DFT results

[HSE06] CdCO3 [R3m]: calculated band gap = 3.0 eV
[r2SCANh] lutetium borate (LuBO3) [P21]: calculated band gap = 6.6 eV
[HSE06] Ba1 Po4 Sn1 Tl4 [R-3m]: calculated band gap = 0.8 eV
[HSE06] I6 Pb2 Pt1 [P21/c]: calculated band gap = 1.8 eV
[r2SCANh] Li3Zn2SbO6 [C2/m]: calculated band gap = 4.4 eV
[HSE06] Cs1 Rb1 S1 [Pnma]: calculated band gap = 3.3 eV
[r2SCAN+rVV10] lithium metaborate (LiBO2) [Cmc21]: calculated band gap = 5.8 eV [experimental value: LiBO2 (P21/c): optical gap = 7.56 eV (vacuum-UV transmission cutoff)]
[r2SCANh] Ba2 Bi1 La1 O6 [R-3]: calculated band gap = 3.6 eV [experimental value: Ba2 Bi1 La1 O6 (phase not stated): optical gap = 1.77 eV (powder, square-root (indirect-type) extrapolation, diffuse reflectance)]
[GW (G0W0@r2SCAN)] Au1 O2 Sc1 [P63/mmc], start: r²SCAN: calculated band gap = 3.4 eV
[HSE06] SbI [C2/m]: calculated band gap = 1.3 eV
[HSE06] N2 Na2 Si1 [Ibam]: calculated band gap = 3.5 eV
[r2SCAN+D4] Bi1 I6 Li2 Lu1 [P21/m]: calculated band gap = 1.3 eV
[r2SCAN+rVV10] CuAl2-type Zr2Ni: calculated band gap = 0.0 eV [experimental value: band gap = 0 eV (a metal, no gap)]
[HSE06] In1 Li3 P2 [I-42d]: calculated band gap = 2.1 eV [experimental value: In1 Li3 P2 (I41/acd): band gap = 1.99 eV (powder, UV-Vis reflectance)]
[HSE06] Au1 Br2 Cs1 I1 [I4/mmm]: calculated band gap = 0.9 eV
[r2SCAN0] rubidium tetrafluoroborate (RbBF4) [I41/amd]: calculated band gap = 11.6 eV